First-principles data

Calculations on B20 FeGe (P213) with DFT-HSE06 yield a formation energy from the elements of 0.12 eV/atom. With optB86b-vdW, we obtain for NaGe3P3 (Pmc21) a theoretical smallest direct band-gap energy Eg,dir of 1.41 eV. Calculations on Ba2YCu3O7 (Pmmm, No. 47) with SCAN (remark: the same as without the splitting, since it is a metal in SCAN) yield a highest zone-center phonon frequency with LO-TO splitting of 581 cm^-1. With vdW-DF-cx, we obtain for SnNb2O6 (C2/c, No. 15) an a-axis length of 17.102 angstrom, a length of lattice vector b of 4.886 angstrom, a lattice parameter c of 5.556 angstrom and an interaxial angle β of 90.94 degrees. In the lab, SnNb2O6 (C2/c) shows a = 17.12 Å (film, 20 nm, X-ray diffraction, on the paper's own axes).